Within DFT (PBEsol), HfPtCuIn (space group F-43m, #216) is found to have an electronic density of states near the Fermi level (within about 0.2 eV) of 0.372 states/eV per atom, an average electron speed at the Fermi level of 4.676 10⁵ m/s, a GH of 39.52 GPa, a Young's modulus (Voigt–Reuss–Hill average) of 109.8 GPa, an elastic modulus C11 of 181.7 GPa and an elastic modulus C12 of 156.2 GPa.
TaSi (space group P-6m2) was studied in vdW-DF3-opt2, where its electronic density of states near the Fermi level (within about 0.2 eV) equals 0.402 states/eV per atom and its average electron speed at the Fermi level equals 6.554 10⁵ m/s.
TiSe (space group P63/mmc, #194) (+1% uniaxial strain along [0001]) was studied in DFT (PBEsol), where its electronic density of states near the Fermi level (within about 0.2 eV) equals 0.531 states/eV per atom, its average electron speed at the Fermi level equals 2.494 10⁵ m/s, its elastic strain energy equals 0.865 meV atom⁻¹ and its uniaxial stress σ (positive in tension) equals 2.028 GPa.
Within DFT-LDA, TiCo4Ga (space group F-43m, #216) is found to have an electronic density of states near the Fermi level (within about 0.2 eV) of 1.150 states/eV per atom and a largest on-site spin moment of 0.000 μ_B.
Zr3S3Se2Te (space group P3m1) (-2.4% biaxial strain in the (0001) plane) was studied in optB86b-vdW, where its electronic density of states near the Fermi level (within about 0.2 eV) equals 0.235 states/eV per atom, its elastic strain energy equals 12.57 meV atom⁻¹ and its mean in-plane stress σ∥ (positive = tensile) equals -3.469 GPa.
BaAg4Sb2 (space group R-3m, #166) was studied in LDA+U+SOC, where its electronic density of states near the Fermi level (within about 0.2 eV) equals 0.190 states/eV per atom.
Within AM05, La2NiZn (space group Amm2) (+1.5% biaxial strain in the (001) plane) is found to have an electronic density of states near the Fermi level (within about 0.2 eV) of 1.064 states/eV per atom, an average electron speed at the Fermi level of 2.395 10⁵ m/s, an elastic strain energy of 1.637 meV atom⁻¹ and a mean in-plane stress σ∥ (positive = tensile) of 0.855 GPa.
Within DFT (PBEsol), Pd3Ag (space group Cmmm) is found to have an electronic density of states near the Fermi level (within about 0.2 eV) of 1.142 states/eV per atom, an average electron speed at the Fermi level of 3.310 10⁵ m/s, an intraband plasma frequency ωp (isotropic average) of 6.395 eV and a ρ × λ (directional average) of 6.374 10⁻¹⁶ Ω m².
Sr2CaMg3 (space group P4/mmm, #123) was studied in HSE12, where its electronic density of states near the Fermi level (within about 0.2 eV) equals 0.669 states/eV per atom.
When ZrN (Fm-3m) is measured, the plasma energy is 7.35 eV (film, 295 K, Drude-Lorentz fit to published optical spectra), the plasma energy is 8.07 eV (at room temperature, by spectroscopic ellipsometry, on an epitaxial film) and the plasma energy is 8.07 eV (film, 295 K, Drude-Lorentz fit to published optical spectra). ZrN (space group P-62m) (on the lattice of ZrO) was studied in r2SCAN meta-GGA, where its electronic density of states near the Fermi level (within about 0.2 eV) equals 0.482 states/eV per atom, its intraband plasma frequency ωp (isotropic average) equals 3.114 eV, its free-carrier plasma energy in the ab plane equals 2.310 eV, its ωp ∥ c equals 4.291 eV, its ρ × λ (directional average) equals 17.69 10⁻¹⁶ Ω m² and its (ρλ)_ab equals 28.24 10⁻¹⁶ Ω m².
Within v2-sregTM, MoRu (space group Pm-3m, #221) (remark: doubtful) is found to have an electronic density of states near the Fermi level (within about 0.2 eV) of 1.538 states/eV per atom, a near-EF spin polarization of 25.82 % and a largest on-site spin moment of 0.500 μ_B.
Au4SrAs2 (space group R-3m, #166) was studied in MN15-L, where its electronic density of states near the Fermi level (within about 0.2 eV) equals 0.170 states/eV per atom.
Within r2SCAN meta-GGA, L12 TiCo3 (space group Pm-3m, #221) (-1.2% biaxial strain in the (111) plane) (remark: doubtful) is found to have an electronic density of states near the Fermi level (within about 0.2 eV) of 0.811 states/eV per atom, an average electron speed at the Fermi level of 2.859 10⁵ m/s, a near-EF spin polarization of -92.08 %, a largest on-site spin moment of 1.267 μ_B, an elastic strain energy of 4.709 meV atom⁻¹ and a mean in-plane stress σ∥ (positive = tensile) of -5.640 GPa.
Within vdW-DF3-opt2, Sc3RuAg2 (space group P4/mmm, #123) (+2% uniaxial strain along [001], other dimensions held) is found to have an electronic density of states near the Fermi level (within about 0.2 eV) of 0.736 states/eV per atom, an elastic strain energy of 2.899 meV atom⁻¹ and a uniaxial stress σ (positive in tension) of 2.368 GPa.
CaC2-type YC2 (+1% uniaxial strain along [110]) was studied in HSE06 hybrid DFT, where its electronic density of states near the Fermi level (within about 0.2 eV) equals 0.224 states/eV per atom, its average electron speed at the Fermi level equals 10.51 10⁵ m/s, its elastic strain energy equals 0.840 meV atom⁻¹ and its uniaxial stress σ (positive in tension) equals 1.950 GPa.
HfPdNi2Ge2 (space group P4mm, #99) (+1% biaxial strain in the (001) plane) was studied in HISS+SOC, where its electronic density of states near the Fermi level (within about 0.2 eV) equals 0.601 states/eV per atom.
Mg3PdGa2Al3 (space group P-62m, #189) was studied in DFT (PBEsol), where its electronic density of states near the Fermi level (within about 0.2 eV) equals 0.342 states/eV per atom.
MgYIr2In2 (space group P-3m1, #164) was studied in DFT (PBEsol), where its electronic density of states near the Fermi level (within about 0.2 eV) equals 0.405 states/eV per atom, its GH equals 29.42 GPa, its Young's modulus (Voigt–Reuss–Hill average) equals 80.99 GPa, its elastic modulus C11 equals 197.6 GPa, its elastic modulus C12 equals 155.8 GPa and its elastic modulus C13 equals 70.48 GPa.
Within vdW-DF, BaGa4 (space group I4/mmm, #139) is found to have an electronic density of states near the Fermi level (within about 0.2 eV) of 0.321 states/eV per atom.
Au3Zn (space group P4/mmm, #123) was studied in HSE12, where its electronic density of states near the Fermi level (within about 0.2 eV) equals 0.229 states/eV per atom and its average electron speed at the Fermi level equals 12.94 10⁵ m/s.
ZrTi2InC (space group P4/mmm, #123) was studied in HSE06 hybrid DFT, where its electronic density of states near the Fermi level (within about 0.2 eV) equals 0.589 states/eV per atom, its GH equals 93.55 GPa, its Young's modulus (Voigt–Reuss–Hill average) equals 234.0 GPa, its elastic modulus C11 equals 301.7 GPa, its elastic modulus C12 equals 94.28 GPa and its elastic modulus C13 equals 76.69 GPa.
DyZr2N3 (space group P-3m1, #164) was studied in HSE06 hybrid DFT, where its electronic density of states near the Fermi level (within about 0.2 eV) equals 0.430 states/eV per atom, its near-EF spin polarization equals -51.29 % and its largest on-site spin moment equals 4.756 μ_B.
Within AM05, TaRh2Ga (space group P4/mmm) is found to have an electronic density of states near the Fermi level (within about 0.2 eV) of 0.466 states/eV per atom and an average electron speed at the Fermi level of 6.179 10⁵ m/s.
Within r2SCAN+SOC, Si5CGe4 (space group I-4m2, #119) (at 3 GPa) is found to have an electronic density of states near the Fermi level (within about 0.2 eV) of 0.031 states/eV per atom.
Pd3In2S2 (space group R-3m, #166) was studied in r2SCAN+D3(BJ), where its electronic density of states near the Fermi level (within about 0.2 eV) equals 0.406 states/eV per atom.
Ni2Bi (space group Fd-3m, #227) was studied in DFT-LDA, where its electronic density of states near the Fermi level (within about 0.2 eV) equals 1.007 states/eV per atom, its near-EF spin polarization equals 10.14 % and its largest on-site spin moment equals 0.304 μ_B.
Pt3Al (space group Pm-3m, #221) was studied in mBEEF, where its electronic density of states near the Fermi level (within about 0.2 eV) equals 0.571 states/eV per atom and its average electron speed at the Fermi level equals 4.064 10⁵ m/s.
ordered Ta1.5Nb0.5Mo (space group P4/mmm, #123) was studied in DFT-LDA, where its electronic density of states near the Fermi level (within about 0.2 eV) equals 0.888 states/eV per atom.
Pt5PdGe2Si (space group Amm2, #38) was studied in r2SCAN meta-GGA, where its electronic density of states near the Fermi level (within about 0.2 eV) equals 0.212 states/eV per atom.
HfZrS2Te2 (space group P-3m1, #164) (+0.5% biaxial strain in the (0001) plane) was studied in DFT-LDA, where its electronic density of states near the Fermi level (within about 0.2 eV) equals 0.313 states/eV per atom, its elastic strain energy equals 0.223 meV atom⁻¹ and its mean in-plane stress σ∥ (positive = tensile) equals 0.539 GPa.
Y2RuPdZn (space group Imm2, #44) (on the lattice of Y2RuNiZn) was studied in r2SCAN+rVV10, where its electronic density of states near the Fermi level (within about 0.2 eV) equals 0.527 states/eV per atom.
W6IrAl (space group Pm-3, #200) was studied in MS-B86bl, where its electronic density of states near the Fermi level (within about 0.2 eV) equals 0.819 states/eV per atom.